DFT results

1. AlRh (space group R-3m, no. 166): PET-OMat-S (machine-learned potential) bulk elastic modulus 167 GPa
2. ordered Cd0.5Zn0.5Cl2, two-dimensional structure: PBEsol+D3(BJ) CBM effective mass 0.46 m0
3. ordered Ba0.5Sr0.5As2O6 (space group P2/m, no. 10): RPBE theoretical VBM–CBM gap 3.52 eV
4. N2Sr2Zn (space group I4/mmm, no. 139), -1% (100) biaxial strain: GLLB-SC theoretical minimum direct energy gap 2.363 eV
5. Pd4Se5SnTe5 (space group P3m1, no. 156), uniaxial strain ε = -0.75% along [1-100]: r²SCAN+rVV10 unit cell dimension a 3.925 Å, unit-cell edge length c 25.96 Å, ρ 7.523 g/cm3, nearest-neighbor distance averaged over all atoms 2.669 Å, distance from selenium to the closest atom in its first coordination shell 2.559 Å, longest Se–X distance (X = first-shell neighbor) 2.591 Å
6. Ge3NbSi3W2 (space group I4mm, no. 107), +2% biaxial strain parallel to (100), zero out-of-plane strain: DFT-PBEsol theoretical VBM–CBM gap 0.00 eV
7. AlAsNSb (space group R3m, no. 160), in the InAlNSb lattice: DFT-PBEsol nearest-neighbor distance averaged over all atoms 2.179 Å, average of the 3 shortest interatomic distances from the As site 2.244 Å
8. ordered AlSe0.5S0.5, two-dimensional structure, under an in-plane biaxial strain of +3%: RPBE ionization potential (IP) 5.80 eV
9. AgAlPtRu (space group P4/nmm, no. 129): DFT-PBEsol (remark: doubtful) maximum local spin moment 0.294 μB
10. CHf3N3V (space group Amm2, no. 38), ↑↓↑↓ spin stacking of (001) planes: DFT-PBE theoretical VBM–CBM gap 0.00 eV
11. ordered W0.5Mo0.5Se1.5Te0.5 (space group P3m1, no. 156): GLLB-SC theoretical VBM–CBM gap 1.03 eV
12. wurtzite AlAs: DFT-PBEsol theoretical VBM–CBM gap 1.61 eV; vs measured: AlAs (zincblende, F-43m): band gap 2.15 eV (300 K, indirect)
13. RuNiGe2 (space group Pmn21), at 5 GPa: DFT (r2SCAN) unit cell dimension a 3.127 Å, b 5.561 Å, unit-cell edge length c 6.316 Å, ρ 9.225 g/cm3, nearest-neighbor distance averaged over all atoms 2.387 Å, distance from nickel to the closest atom in its first coordination shell 2.398 Å
14. Au2In (space group P63/mmc, no. 194): DFT-PBEsol density of states within about 0.2 eV of the Fermi energy 0.249 states/eV per atom
15. InO3Sc (space group R32, no. 155): DFT (LDA) harmonic mean of the directional hole effective masses 1.385 m0
16. ordered Si0.5Sn0.5O2 (space group Cmmm, no. 65): PET-OMat-S+D3(BJ) (machine-learned potential) atomic volume 10.1 Å³/atom
17. ordered Cd0.5Zn0.5Se0.5Te0.5 (space group P3m1, no. 156), +1.5% (10-10) biaxial strain: hybrid DFT (HSE06) theoretical minimum direct energy gap 1.395 eV
18. CSi (space group Imm2, no. 44): SevenNet-0 (machine-learned potential) atomic volume 10.5 Å³/atom; vs measured: CSi (R3m): volume 10.34 Å³/atom (diffraction)
19. AlInN3Sc (space group Cm, no. 8), -1.2% (001) biaxial strain: DFT-PBEsol longest N–X distance (X = first-shell neighbor) 2.173 Å, strain perpendicular to the (001) plane 1.341 %
20. AgAu6In2Pd (space group P3m1, no. 156), pressure: 4 GPa: DFT-PBE unit cell dimension a 4.506 Å, unit-cell edge length c 11.33 Å, ρ 13.55 g/cm3, nearest-neighbor distance averaged over all atoms 2.724 Å, distance from palladium to the closest atom in its first coordination shell 2.737 Å, longest Pd–X distance (X = first-shell neighbor) 3.138 Å
21. Mg5S6Zn (space group C2/m, no. 12), uniaxial strain ε = -1% along [100]: SevenNet-0 (machine-learned potential) atomic volume 17.5 Å³/atom
22. La2Mn3Al9 (space group Cmcm): DFT-PBE magnetic moment per atom 0.53 μB/atom
23. Ga4In2NSb5 (space group P3m1, no. 156): DFT-PBEsol atomic volume 27.6 Å³/atom
24. CoBr2, sheet, on the lattice of CoCl2: DFT (r2SCAN) ionization potential (IP) 6.21 eV
25. BiO4V (space group P4/nbm, no. 125), uniaxial strain ε = +1.6% along [100]: DFT (r2SCAN) atomic volume 12.7 Å³/atom; vs measured: unstrained BiO4V (Pbcn): volume 13.44 Å³/atom (diffraction)
26. Cr2I2ClBr3, sheet: PBEsol+U maximum local spin moment 3.199 μB
27. Ga3N2Sb (space group P3m1): DFT-PBEsol ρ 6.370 g/cm3, nearest-neighbor distance averaged over all atoms 2.172 Å, unit cell dimension a 3.167 Å, unit-cell edge length c 21.55 Å, average of the 4 shortest interatomic distances from the N site 1.947 Å
28. AgCuNi4Sn2 (space group R-3m, no. 166): DFT-PBE density of states within about 0.2 eV of the Fermi energy 0.586 states/eV per atom
29. AlCo2V (space group Fm-3m, no. 225): BLYP atomic volume 12.3 Å³/atom
30. In2PSbSr (space group P63mc, no. 186), in the CaIn2SbP lattice: DFT-PBE C44 24.13 GPa, Poisson's ratio νH in the Hill approximation 0.287, aggregate compressional wave velocity VP 4.014 km s⁻¹, transverse wave speed cT in a polycrystalline solid 2.194 km s⁻¹, Debye temperature derived from elastic moduli 236.5 K
31. CuGaSSe (space group Cc, no. 9), pressure: 4 GPa: DFT-PBEsol (remark: doubtful) theoretical VBM–CBM gap 0.71 eV; vs measured: CuGaSSe (I-42d) at ambient pressure: optical gap 1.92 eV (temperature not clearly stated, probably 77 K, absorption)
32. Sr2ZrTiO6 (space group Amm2), started as Amm2: DFT-PBE unit cell dimension a 8.008 Å, b 5.796 Å, unit-cell edge length c 5.881 Å, ρ 4.993 g/cm3, nearest-neighbor distance averaged over all atoms 2.071 Å, closest interatomic contact involving titanium 1.845 Å